DFT results

formula; space group; case; method; remark; result; experimental value
LT-PtTiGe; -; biaxial ε∥ = +0.5%, (111) plane; DFT (PBE); without LO-TO splitting; highest phonon wavenumber at q = 0 (without LO–TO splitting) 236 cm-1; -
AlIn7P6Sb2; Pm, #6; -; PET-OMat-S (machine-learned potential); -; θD from the mean sound velocity 263.3 K; -
Ge2SnSiO8; Immm, #71; -; MACE-MPA-0 (machine-learned potential); -; ΔHf -1.98 eV per atom; -
CoVSi; F-43m, #216; biaxial ε∥ = -2%, (001) plane; DFT (PBE); -; V/N 13.0 A^3/atom; unstrained CoVSi (Pnma): volume 12.23 Å³/atom (293 K, diffraction)
ZnHgSSe; P3m1; -; DFT (PBEsol); -; ΔHf -0.43 eV per atom; -
Zr2HfSiO8; I-4, #82; shear strain of +1.5% between the [001] and [100] directions; DFT (PBE); -; "⟨dNN⟩ 1.893 Å; shortest Hf nearest-neighbour distance 2.020 Å; maximum distance from Hf to its first-shell neighbors 2.032 Å"; -
SiGeO4; Cmmm, #65; -; HSE06@PBE; -; calculated smallest valence-to-conduction band gap at the same k-point 5.046 eV; -
NiPtSi2; Pmn21, #31; (001) in-plane biaxial strain of -2.4%, no out-of-plane cell relaxation; DFT-LDA; -; "⟨dNN⟩ 2.302 Å; shortest Si nearest-neighbour distance 2.301 Å; maximum distance from Si to its first-shell neighbors 2.648 Å"; -
PbCdO2; -; two-dimensional (2D) nanosheet, biaxial strain ε∥ = +1%; DFT (PBEsol); -; calculated energy gap 1.51 eV; -
LiPtO6Cl; P312; on the lattice of LiNiO6Cl; DFT (PBE); -; "⟨dNN⟩ 1.787 Å; avg. NN distance at the Pt site (6 neighbors) 1.945 Å"; -
GaIn6PAs6; Imm2, #44; shear strain of +2.4% between the [010] and [001] directions; DFT (PBE); -; "elastic strain energy 1.787 meV per atom; shearing stress 0.846 GPa"; -
PVO4; Cmmm; -1.2% biaxial strain in the (001) plane; PET-OMat-S (machine-learned potential); -; V/N 9.0 A^3/atom; unstrained PVO4 (Cmcm): volume 10.65 Å³/atom (diffraction)
Co2NiMn; I4/mmm; on the lattice of Co2NiAl; DFT (PBEsol); -; "N(E) within ~0.2 eV of EF 1.913 states/eV per atom; Fermi-surface average of vF 1.820 10⁵ m/s; spin polarization near EF 7.18 %; largest atomic spin magnetic moment 2.008 Bohr magnetons"; -
ReVSr2S6; Fm-3m, #225; -; DFT (PBEsol); -; bulk modulus B 91 GPa; -
MoWTe4; Pm, #6; -; r²SCAN+rVV10; -; calculated energy gap 0.00 eV; -
Ga5InP3As3; Cm, #8; -; DFT (PBEsol); -; "a-axis length 14.73 Å; unit-cell edge length b 3.965 Å; unit-cell edge length c 9.484 Å; density ρ 4.870 g/cm³; ⟨dNN⟩ 2.401 Å; lattice angle β of the conventional cell 106.0 deg"; -